DFT results

Calculations on rhombohedral ZnHfO3 (space group R-3, #148) with GGA-PBEsol yield a static dielectric constant κ of 19.9.
With GGA-PBEsol, we obtain for cubic Li2ZnTi3O8 (space group P2_13, #198) (biaxial ε∥ = +1.6%, (001) plane) a static dielectric constant κ of 33.3. When unstrained Li2ZnTi3O8 (alloy, P4332) is measured, the static permittivity is 25.6 (microwave dielectric measurement).
Calculations on orthorhombic Zn4SSe2Te (space group Pmm2, #25) (at 1 GPa) with GGA-PBEsol (remark: doubtful: the k-mesh, or the interpolation on it, may be too coarse) yield a static dielectric constant κ of 10.5.
With GGA-PBEsol, we obtain for tetragonal ordered Hf0.75Zr0.25O2 (space group P-4m2, #115) (biaxial ε∥ = -1%, (110) plane) a static dielectric constant κ of 45.6.
Calculations on K3LuH2F4 (space group C2/m) with GGA-PBEsol yield a static dielectric constant κ of 10.4.
With GGA-PBEsol, we obtain for Hf2PtNiSi2 (space group R3m) (remark: doubtful) a static dielectric constant κ of 21.9.
Calculations on rhombohedral RbRhS2 (space group R3m, #160) with GGA-PBEsol (remark: doubtful) yield a static dielectric constant κ of 12.0.
Calculations on monoclinic Mg2CdZnO4 (space group Pm, #6) (ε_[100] = +0.8%, uniaxial) with GGA-PBEsol yield a static dielectric constant κ of 8.0.